Computed values

| Formula | Symmetry | Case | Method | Remark | Result | expt. |
|---|---|---|---|---|---|---|
| Zn2SnGeO6 | R3 | - | PBEsol+D3(BJ) | doubtful | direction-averaged hole mass mh (harmonic mean) 2.566 mₑ | - |
| BaSnN3 | Pm-3m | pressurized to 1.5 GPa | r²SCAN | - | average DOS within approximately ±0.2 eV of the Fermi level 1.103 states/eV per atom | - |
| wurtzite MgO | - | - | GW (G₀W₀@PBE) | - | computed band gap Eg 5.67 eV | MgO (Fm-3m): band gap 7.77 eV |
| NbW2GeSi5 | Cm | - | PET-OMat-S (machine-learned potential) | - | E_form -0.32 eV/atom | - |
| CoNi2Si6 | P-3m1 | (0001) in-plane biaxial strain of -0.75% | revPBE | - | computed band gap Eg 0.00 eV | - |
| buetschliite (K2CaC2O6) | - | - | GGA-PBEsol | without LO-TO splitting | top zone-centre optical mode 1419 cm⁻¹ | highest zone-centre phonon 1401 cm⁻¹ (Raman spectroscopy) |
| SnGe3 | R3m | -0.5% uniaxial deformation along [11-20] | DFT-LDA | - | average DOS within approximately ±0.2 eV of the Fermi level 0.040 states/eV per atom; strain energy per atom 0.204 meV atom⁻¹; uniaxial tensile stress (negative in compression) -0.519 GPa | - |
| Sc2InGaO6 | R3 | - | GGA-PBEsol | - | E_form -2.69 eV/atom | - |
| stannite Cu2ZnGeS4 | - | - | PET-MAD-S 1.6 (machine-learned potential) | - | bulk modulus 76 GPa | - |
| YbMnO2 | R-3m | - | GGA-PBE | not the ground state | density 8.960 g/cm^3; average nearest-neighbour interatomic distance 2.279 Å; length of lattice vector a 3.277 Å; c 15.54 Å; average of the 6 shortest interatomic distances from the Yb site 2.321 Å | - |
| L12 Ni3Fe | Pm-3m | +1.2% biaxial strain in the (001) plane | EAM (force field) | - | strain energy per atom 1.402 meV atom⁻¹; mean biaxial stress (tension positive) 1.607 GPa | - |
| Pb2ZrTiO6 | P4/mcc | - | GGA-PBEsol | doubtful | electron effective mass 0.85 mₑ | - |
| VMoN2 | P3m1 | (0001) in-plane biaxial strain of -1% | MACE-MPA-0 (machine-learned potential) | - | strain energy per atom 3.861 meV atom⁻¹; mean biaxial stress (tension positive) -6.675 GPa | - |
| Ca3Al2N4 | C2/c | +1% uniaxial deformation along [001] | GGA-PBE | - | length of lattice vector a 10.58 Å; lattice parameter b 8.287 Å; c 5.598 Å; density 3.119 g/cm^3; average nearest-neighbour interatomic distance 2.099 Å; distance from aluminum to the closest atom in its first coordination shell 1.912 Å | unstrained Ca3Al2N4 (monoclinic, first polymorph): density 3.097 g/cm³ (single crystal, calculated from X-ray cell) |
| Al4Se3S | P3m1 | - | MACE-MPA-0+D3(BJ) (machine-learned potential) | - | volume per atom 23.7 Å³/atom | - |
| rock-salt CsF | Fm-3m | - | rSCAN | - | direction-averaged hole mass mh (harmonic mean) 1.952 mₑ | - |
| TiO2 | P3121 | lattice fixed to that of GeO2 | DFT-LDA | - | average nearest-neighbour interatomic distance 1.797 Å; average of the 4 shortest interatomic distances from the Ti site 1.800 Å | - |
| La2O2Te | I4/mmm | - | GGA-PBE | doubtful | static εr 25.9 | - |
| GaTe | - | sheet | r²SCAN | - | ionisation energy 5.18 eV | - |
| BaSnZr2O6 | Pmm2 | - | GGA-PBE | - | electron effective mass 0.80 mₑ | - |
| Ba3HfTi2O9 | Pmm2 | (100) in-plane biaxial strain of +1.2% | GGA-PBE | - | length of lattice vector a 4.057 Å; lattice parameter b 12.28 Å; c 4.233 Å; density 6.539 g/cm^3; average nearest-neighbour interatomic distance 2.133 Å; distance from barium to the closest atom in its first coordination shell 2.819 Å | - |
| CoPtNi6 | P4/mmm | - | EAM (force field) | - | minimum optical phonon frequency ω_min at the Γ point (imaginary modes negative) 114.8 cm⁻¹ | - |
| MoO3 | - | nanosheet, ε_biax = +1.6% in plane | GGA-PBE | - | average nearest-neighbour interatomic distance 1.769 Å; height difference Δz between the highest and lowest atoms 6.258 Å; distance from molybdenum to the closest atom in its first coordination shell 1.680 Å; maximum first-shell bond length around molybdenum 2.259 Å | - |
| SnSi3O8 | P-4m2 | - | SevenNet-0 (machine-learned potential) | - | minimum optical phonon frequency ω_min at the Γ point (imaginary modes negative) -132.1 cm⁻¹ | - |
| CdZn3S2Te2 | Cmm2 | (010) in-plane biaxial strain of -2% | PBE+D3 | - | computed direct gap Eg,dir 0.713 eV | - |
| TaSbBr | P3m1 | lattice fixed to that of TaSbI | PBE+D3(BJ) | - | average DOS within approximately ±0.2 eV of the Fermi level 0.812 states/eV per atom; ⟨vF⟩ 3.313 10⁵ m/s | - |
| AgAlO2 | P63/mmc | +4.5% biaxial strain in the (0001) plane, other dimensions held | GGA-PBEsol | - | strain energy per atom 46.65 meV atom⁻¹; mean biaxial stress (tension positive) 13.99 GPa | - |
| ZnSn4SeTe4 | I4mm | - | GGA-PBE | - | E_form -0.26 eV/atom | - |
| VSnSe4 | P2/m | +3.6% uniaxial strain along [001] | PBE+D3(BJ) | - | maximum first-shell bond length around vanadium 2.515 Å; mean ε_trans -1.309 % | - |
| ScNbO4 | P21 | - | r²SCAN | doubtful | direction-averaged hole mass mh (harmonic mean) 1.700 mₑ | - |
| TaWSSe3 | P3m1 | -1.2% biaxial strain in the (11-20) plane | rVV10 | - | εzz (z normal to the (11-20) plane) 0.542 % | - |
| CuGaCr4S8 | F-43m | - | GGA-PBEsol | - | magnetization M 0.85 μB/atom | - |